First-principles data

Formula  Symmetry  System  Theory  Remark  Energy of formation [eV per atom]  experimental value
NiPd₂RuGe₂  P-4m2, tetragonal  -  DFT (PBEsol)  doubtful: it includes the strain energy of another functional's geometry  -0.32  -
Ta₃NbSe₈  C2/m, monoclinic  -  r2SCAN meta-GGA  -  -0.75  -
epsilon-dititanium nitride  P4₂/mnm, tetragonal  -  r2SCAN meta-GGA  doubtful: it includes the strain energy of another functional's geometry  -1.47  formation enthalpy = -397.4 kJ/mol, or -1.373 eV/atom (handbook value quoted as experimental)
NbTi₂TaO₈  Pmmm, orthorhombic  -  optB86b-vdW  doubtful: it includes the strain energy of another functional's geometry  -3.01  -
C14 Al₂Hf  -  -  DFT-LDA  doubtful: it includes the strain energy of another functional's geometry  -0.46  -
Bi₂Tl₄KRb  R-3m, rhombohedral  -  DFT (PBEsol)  -  -0.18  -
Sc2AlGa3  R-3m  -  PET-OMAD-S (machine-learned potential)  -  -0.55  -
TiZrSe₃Te  Pm, monoclinic  ultrathin sheet, layer number N = 1  PET-MAD-S 1.6 (machine-learned potential)  doubtful: it includes the strain energy of another functional's geometry  -1.26  -
Zr₃TaSi₄  Pm, monoclinic  -  MACE-MPA-0 (machine-learned potential)  -  -0.82  -
hafnium ditelluride  P-3m1, trigonal  ultrathin sheet, layer number N = 1  RPBE  doubtful: it includes the strain energy of another functional's geometry  -0.85  -
Cd3ZnSe4  Pmm2  -  DFT (PBEsol)  -  -0.58  -
Ga₃AlIn₄Se₄Te₄  -  ultrathin sheet  PW91  doubtful: it includes the strain energy of another functional's geometry  -0.41  -
potassium metaantimonate  R-3, rhombohedral  -  r²SCAN+D3(BJ)  doubtful: it includes the strain energy of another functional's geometry  -1.89  -
CdLi₂Na₄Br₈  I4/mmm, tetragonal  -  DFT (PBEsol)  -  -1.52  -
LiSi₂N₃  Cmc2₁, orthorhombic  -  PET-OMAD-S (machine-learned potential)  -  -1.28  -
Ga₅Ba  P6/mmm, hexagonal  -  AM05  doubtful: it includes the strain energy of another functional's geometry  -0.30  -
ZrTiHf₂O₈  P-42m, tetragonal  -  DFT (PBEsol)  -  -3.42  -
In₈Te₄SeS₃  -  ultrathin sheet  PET-OMat-S (machine-learned potential)  -  -0.41  -
InScGeSiO₇  P1, triclinic  -  LAK  doubtful: it includes the strain energy of another functional's geometry  -2.71  -
Ge4AsS2Cl  Pm  -  PET-MAD-S 1.6 (machine-learned potential)  doubtful: it includes the strain energy of another functional's geometry  -0.18  -
GeCSi6O16  P-4  -  vdW-DF-cx  doubtful: it includes the strain energy of another functional's geometry  -2.47  -
Hf₃S₄  C2/m, monoclinic  -  PET-MAD-S 1.6 (machine-learned potential)  -  -1.68  -
MoZrLi₂O₆  R3, rhombohedral  -  DFT (PBEsol)  -  -2.50  -
ZrHf₅N₆O₃  Cm, monoclinic  -  MACE-MPA-0+D3(BJ) (machine-learned potential)  -  -2.33  -